DFT results

trigonal Mg4SnSiO8 (space group No. 156) by SevenNet-l3i5 (machine-learned potential) -> E_f -2.40 eV atom⁻¹
hexagonal Ti4CdAlC2 (space group No. 187), (10-10) plane strained biaxially by -0.8% by PBEsol -> cell length c 13.89 Å, ρ 5.289 g/cm3, mean nearest-neighbour (NN) spacing 2.294 Å, minimum distance from Cd to its nearest neighbors 3.005 Å, maximum first-shell bond length around cadmium 3.053 Å, strain perpendicular to the (10-10) plane 0.392 %
monoclinic SnGe7Si4 (space group No. 8), (010) plane strained biaxially by -0.75% by PET-OMat-S (machine-learned potential) -> total energy per atom referenced to zero strain 1.282 meV per atom, average in-plane stress (tensile positive) -1.131 GPa
tetragonal Zn4SnSiO8 (space group No. 82) by rigid-ion Morse (force field) -> GH 33.05 GPa, aggregate Young's modulus Y (VRH) 90.87 GPa, stiffness matrix element C11 139.2 GPa, stiffness matrix element C12 100.2 GPa, stiffness matrix element C13 115.2 GPa, stiffness matrix element C33 163.9 GPa
orthorhombic Ni3In3Sb2 (space group No. 25) by PBEsol (remark: doubtful: it includes the strain energy of another functional's geometry) -> E_f 0.07 eV atom⁻¹
tetragonal Ti3W2Al11 (space group No. 99), ε_[110] = -1.6%, uniaxial by EAM (force field) -> total energy per atom referenced to zero strain 1.358 meV per atom, σ_uniaxial (tensile > 0) -1.657 GPa
tetragonal La2AsO2 (space group No. 139) by SevenNet-l3i5 (machine-learned potential) (remark: without LO-TO splitting) -> ω_max(Γ) 455 cm^-1
cubic zirconium dioxide (space group No. 225), at 1.5 GPa by PBE -> hole eff. mass (directional harmonic avg.) 0.714 mₑ
ordered W0.5Mo0.5Te2, freestanding sheet, biaxial in-plane strain ε = +0.5% by HSE06@PBE -> calculated direct band gap 1.602 eV
MoSTe, freestanding sheet, biaxial in-plane strain ε = -1.5% by PET-MAD-S 1.6 (machine-learned potential) -> lowest optical-branch frequency at the BZ center (negative for an imaginary mode) 157.5 cm^-1
BaBr2 (space group Fm-3m), on the lattice of BaCl2 by PBE -> static dielectric constant κ 6.6
Ti4Co5Ni (space group P4/mmm) by PBEsol (remark: doubtful) -> magnetic moment 0.36 μ_B/atom
rhombohedral Sr2Hg4TlIn (space group No. 166) by PBE+D3 -> DOS near EF (about ±0.2 eV) 0.507 states/eV per atom
SiO2 (space group P6222), +3% biaxial strain in the (10-10) plane by MACE-MPA-0 (machine-learned potential) -> volume per atom 14.4 A^3/atom [measured: unstrained SiO2 (P6222): volume = 13.23 Å³/atom (diffraction)]
MgInAlO4 (space group R3m), at 4.5 GPa by HSE06 -> calculated direct band gap 4.458 eV
alpha-silicon nitride (space group No. 159) by SevenNet-l3i5 (machine-learned potential) -> volume per atom 10.7 A^3/atom [measured: volume = 10.49 Å³/atom (diffraction)]
hexagonal AlNbSe2Te2 (space group No. 187) by r2SCAN+D3(BJ) -> volume per atom 24.0 A^3/atom
cubic iron (Fe) (space group No. 225) by PBE (remark: doubtful) -> K0 284 GPa [measured: Fe (Im-3m): bulk modulus = 173 GPa (single crystal, from single-crystal elastic constants)]
trigonal InGaAlP3 (space group No. 156), ε_[1-100] = -0.75%, uniaxial by r2SCAN+rVV10 -> calculated direct band gap 1.346 eV
hexagonal cadmium telluride (CdTe) (space group No. 181) by PBEsol -> ρ 6.563 g/cm3, mean nearest-neighbour (NN) spacing 2.837 Å, a 4.526 Å, cell length c 10.27 Å, ⟨d⟩ from the Cd site to its 2 NNs 2.837 Å [measured: CdTe (phase not stated): density = 5.87 g/cm³ (4 K)]
HfO2 (space group P42/nmc), +0.5% biaxial strain in the (001) plane by rVV10 -> volume per atom 11.5 A^3/atom [measured: unstrained HfO2 (P21/c): volume = 11.53 Å³/atom (diffraction)]
RbNiCl3 (space group P63/mmc), -1% uniaxial strain along [0001] by PET-OMat-S+D3(BJ) (machine-learned potential) -> volume per atom 23.9 A^3/atom [measured: unstrained RbNiCl3 (P63/mmc): volume = 24.74 Å³/atom (diffraction)]
monoclinic nickel phosphorus trisulfide (NiPS3) (space group No. 12), applied [010]–[001] shear of +5.4% by optB88-vdW -> largest on-site spin moment 1.054 μ_B [measured: unstrained NiPS3 (monoclinic layered honeycomb, C2/m): ordered moment = 1.05 μB (for Ni, quoted from earlier experiment)]
cubic Pr2CdTiO6 (space group No. 225) by HSE06 -> magnetic moment 0.40 μ_B/atom
tetragonal NiCuAl4 (space group No. 123) by PBE -> ρ 4.021 g/cm3, mean nearest-neighbour (NN) spacing 2.477 Å, a 4.137 Å, cell length c 5.554 Å, ⟨d⟩ from the Ni site to its 8 NNs 2.470 Å
monoclinic niobium(V) oxide (Nb2O5) (space group No. 10) by LDA (VWN) (remark: doubtful: it includes the strain energy of another functional's geometry) -> relative energy vs. the I4/mmm polymorph -163.8 meV per atom
orthorhombic MgCdZn2O4 (space group No. 25) by LDA -> a 3.263 Å, unit-cell parameter b 6.596 Å, cell length c 4.599 Å, ρ 5.562 g/cm3, mean nearest-neighbour (NN) spacing 1.974 Å, minimum distance from O to its nearest neighbors 1.943 Å
monoclinic HfCo2NiSi4 (space group No. 6) by PBE -> ρ 7.237 g/cm3, mean nearest-neighbour (NN) spacing 2.359 Å, a 5.874 Å, unit-cell parameter b 2.936 Å, cell length c 6.378 Å, interaxial angle β in the conventional cell 102.8 degrees
tetragonal Sr2ZnN2 (space group No. 139), (100) plane strained biaxially by -1% by LDA -> volume per atom 17.7 A^3/atom [measured: unstrained Sr2ZnN2 (I4/mmm): volume = 19.24 Å³/atom (diffraction)]
zinc-blende GaP (space group F-43m) by GFN1-xTB (tight binding) -> GH 39.15 GPa, aggregate Young's modulus Y (VRH) 98.70 GPa, stiffness matrix element C11 105.3 GPa, stiffness matrix element C12 50.38 GPa, stiffness matrix element C44 49.65 GPa, ν (Hill average) 0.261 [measured: shear modulus = 56.5 GPa, Young's modulus = 140 GPa, C11 = 141.2 GPa (single crystal, 300 K), C12 = 62.03 GPa (zinc blende, 300 K), C44 = 70.47 GPa (zincblende, single crystal, 300 K, n-type, 1-8e16 cm-3), Poisson's ratio = 0.31 (single crystal)]
trigonal MnFe2Ni9 (space group No. 164) by PBEsol -> DOS near EF (about ±0.4 eV) 0.843 states/eV per atom, spin polarization near EF -34.67 %, largest on-site spin moment 3.181 μ_B
CaCu5-type YNi5 by WC -> DOS near EF (about ±0.2 eV) 1.200 states/eV per atom